Simulation summary

NdCuGa3 in I4mm by r²SCAN (remark: 4f moments left out) → net magnetization 0.00 μ_B/atom
Hf2VAl3 in P63/mmc by r²SCAN → net magnetization 0.34 μ_B/atom
Ti3ZnN in Pm-3m by r²SCAN → formation enthalpy -0.98 eV per atom
Ba3As4O12Br2 in P-3 by r2SCAN+rVV10 → elastic shear modulus 26 GPa, tensile modulus 66 GPa
InNbMo2S6 in P-62m by r2SCAN+rVV10 → volume 21.5 Å³/atom
VOF in P21/m by r2SCAN+rVV10 → calculated electronic band gap 0.64 eV
Ca2CdSnS4 in Pmm2, gap: HSE06, wavelength: 589, thickness: 500 by r2SCAN with independent particles and HSE06's gap → IPA optical dielectric constant 8.35
Ga2SnBi2 in R-3m by r²SCAN → formation enthalpy 0.00 eV per atom
CsMnAu5Zn2 in P1 by r²SCAN → largest atom-resolved magnetic moment 4.18 Bohr magnetons, magnetisation μ0M 0.25 T, absolute value of the spin polarization at EF 2 %
Y3Ta2N6 in I4/mmm by r²SCAN → formation enthalpy -1.59 eV per atom
TlPdF3 in Pm-3m by HSE06 → largest atom-resolved magnetic moment 1.38 Bohr magnetons, magnetisation μ0M 0.00 T
EuCO3 in R3m by r²SCAN → largest atom-resolved magnetic moment 6.78 Bohr magnetons, magnetisation μ0M 1.29 T, ferromagnetic stabilization energy relative to the lowest competing magnetic order 3.5 meV per magnetic atom
Fr3AuPb4 in P-4m2 by r2SCAN+rVV10 → elastic shear modulus 8.5 GPa, tensile modulus 21.5 GPa
TeO2 in P41212 by HSE06 → calculated minimum direct band gap 4.83 eV [lab value: smallest direct gap 3.79 eV (alpha-TeO2 (paratellurite), powder, diffuse reflectance spectroscopy)]
Ba2PbWO6 in P21/c by r²SCAN → mass density 7.82 g/cm3, ΔE vs. competing phases 61 meV per atom, E_coh 5.74 eV per atom
CsVBr3 in P63/mmc, transition: Néel by r2SCAN linear response → linear-response Curie–Weiss temperature ΘCW -324 K
C10S4Cl4 in P-1 by r2SCAN+D4 → formation enthalpy 0.07 eV per atom
TiVIn2 in P4/mmm by r²SCAN → mass density 7.28 g/cm3, ΔE vs. competing phases 50 meV per atom, E_coh 3.68 eV per atom, N(EF) 0.55 per eV per atom
LiBeSbF6 in P21 by r²SCAN → net magnetization 0.00 μ_B/atom
NbMnBe in Imma by r²SCAN → calculated electronic band gap 0.00 eV
Rh2HfSi in P63/mmc by PBE → net magnetization 0.00 μ_B/atom
Gd2Ir2CuSi3 in Amm2 by r²SCAN → mass density 10.07 g/cm3, ΔE vs. competing phases -6 meV per atom, E_coh 6.01 eV per atom, N(EF) 0.32 per eV per atom
VMnGe in Pmmn by r²SCAN → formation enthalpy -0.25 eV per atom
Ti2FeCo in Fm-3m by r²SCAN → formation enthalpy -0.32 eV per atom